triclinic Al3InN2PAs [P1] by r2SCAN -> highest Γ-point phonon frequency of the simulation cell 636.8 cm-1, excess enthalpy over a mechanical mixture of I-4 In4N2PAs and I-4 Al4N2PAs -3.488 meV per atom
cubic SrTiO3 [Pm-3m], shear strain of +2.25% between the [110] and [001] directions by RS-DDH -> calculated band gap 3.4 eV [experimental value: unstrained SrTiO3 (Pm-3m): band gap = 3.31 eV (powder, diffuse reflectance)]